- ScAlN2 (R-3m), +2% biaxial strain in the (11-20) plane: PET-OMat-S (machine-learned potential) lowest optical phonon at the zone centre (negative if imaginary) 173.0 cm⁻¹
- Cu2 K3 O2 Rb3 (#115), on the lattice of Rb3K3Au2O2: AM05 theoretical smallest direct gap 0.159 eV
- molybdenum diselenide, sheet, +2.4% uniaxial strain in its plane, at right angles to a shortest lattice vector, other dimensions held: LDA energy relative to the unstrained cell 6.385 meV/atom, uniaxial stress, positive in tension 2.708 N/m
- Ag1 Bi3 Na2 S6 (#12), -0.5% biaxial strain in the (001) plane: r2SCAN theoretical smallest direct gap 1.731 eV
- TbNi9Ge4 (I4/mcm): PBE lattice constant a 7.917 Å, lattice constant c 11.73 Å
- MnP-type palladium monogermanide (#62), +3.6% shear strain between [100] and [001]: PET-OMAD-S (machine-learned potential) energy relative to the unstrained cell 4.990 meV/atom, shear stress 2.749 GPa
- Ge1 Pb1 S1 Se1 (#31), +4.5% shear strain between [001] and [100]: PET-OMAD-S (machine-learned potential) energy relative to the unstrained cell 7.891 meV/atom, shear stress 2.336 GPa
- Ga1 O3 Sc1 (#12): r2SCAN theoretical band gap 4.65 eV
- In2BP2Sb (I4mm): PBE energy of formation 0.47 eV/atom
- Al3Ta3N8 (Pm), +1.5% biaxial strain in the (001) plane: PBEsol volume 13.5 Å³/atom
- As1 Li1 Pb1 (#131): r2SCAN density of states within about 0.2 eV of the Fermi level 0.180 states/eV per atom
- O6 Pb2 Sb1 Ta1 (#123), on the lattice of Ba2SbTaO6: SCAN density of states within about 0.2 eV of the Fermi level 0.177 states/eV per atom
- bcc vanadium: MACE-MPA-0 (machine-learned potential) shear modulus (Hill average) 20.28 GPa, Young's modulus (Hill average) 58.70 GPa, elastic constant C11 270.5 GPa, elastic constant C12 142.4 GPa, elastic constant C44 6.93 GPa, Poisson's ratio (Hill average) 0.447; vs experimental value: shear modulus 46.7 GPa (A2), Young's modulus 127.6 GPa (isotropic mean value), C11 230.9 GPa (298 K, ultrasonic pulse superposition), C12 119 GPa (bcc), C44 42.6 GPa (bcc, 298 K), Poisson's ratio 0.36 (293 K)
- Cs1 H6 K1 O6 Sn1 (#146), +1% biaxial strain in the (0001) plane: HSE06@PBE theoretical smallest direct gap 5.504 eV
- C1 Ge1 Si2 (#186), +1.5% biaxial strain in the (0001) plane: PBE theoretical band gap 0.00 eV
- Mo1 S4 W1 (#8), -3.6% biaxial strain in the (100) plane: r2SCAN+D3(BJ) volume 16.9 Å³/atom
- Li1 Na1 O6 Ta2 (#225), at 2.5 GPa: HSE06@PBE theoretical smallest direct gap 4.155 eV
- Ge1 I5 La3 (#2): PBEsol volume 39.1 Å³/atom
- O6 Pb2 Sn1 Ta1 (#123): LDA lattice constant a 5.722 Å, lattice constant c 4.029 Å, density 10.20 g/cm³, mean distance to the nearest neighbour 2.155 Å
- Cu4Cl3Br (P3m1): GFN1-xTB (tight binding) lowest optical phonon at the zone centre (negative if imaginary) 32.69 cm⁻¹
- calcium stannate (#99): LDA energy relative to the Pm-3m structure -33.93 meV/atom
- BiFeO3 (P4mm), on the lattice of BiRuO3: PBE+U density of states within about 0.2 eV of the Fermi level 0.075 states/eV per atom, spin polarisation near the Fermi level 66.68 %, largest spin moment on one atom 4.162 μB; vs experimental value: unstrained BiFeO3 (rhombohedrally distorted perovskite, R3c): ordered moment 4.11 μB (single crystal, for Fe)
- cesium bromide (#221), on the lattice of CsI: PBEsol+D3(BJ) (remark: doubtful) hole mass (harmonic mean over directions) 1.364 m_e
- rhodochrosite (manganese carbonate), -0.5% biaxial strain in the (10-10) plane: r2SCAN largest spin moment on one atom 4.560 μB, energy relative to the unstrained cell 0.333 meV/atom, mean in-plane stress, positive in tension -0.874 GPa; vs experimental value: unstrained MnCO3 (calcite, R-3c): ordered moment 5 μB (for Mn)
- silicon carbide (#166): GFN1-xTB (tight binding) elastic constant C44 102.5 GPa
- Nb2S3Se, sheet, +1.2% biaxial strain in its plane: PBE (remark: doubtful) work function 6.02 eV
- zinc-blende SiGe: GFN1-xTB (tight binding) (remark: without LO-TO splitting) top optical phonon 332 cm-1; vs experimental value: Si0.5Ge0.5 (diamond-type random alloy, Fd-3m): highest zone-centre phonon 490 cm⁻¹ (film, 300 K, Raman scattering)
- trigonal GST-147: r2SCAN (remark: doubtful: the gap is so narrow that the bands may be crossed or inverted) theoretical smallest direct gap 0.132 eV
- Ge1 Ir1 Pt1 Si1 (#6): r2SCAN (remark: doubtful: it includes the strain energy of another functional's geometry) energy of formation -0.61 eV/atom
- cesium thallium trichloride (#225): r2SCAN energy of formation -1.55 eV/atom
- Al1 As1 In1 Sb1 (#25): PET-MAD-S 1.6 (machine-learned potential) lowest optical phonon at the zone centre (negative if imaginary) 58.31 cm⁻¹
- Co1 Fe2 Ni1 (#10): RPBE net moment 1.82 μB/atom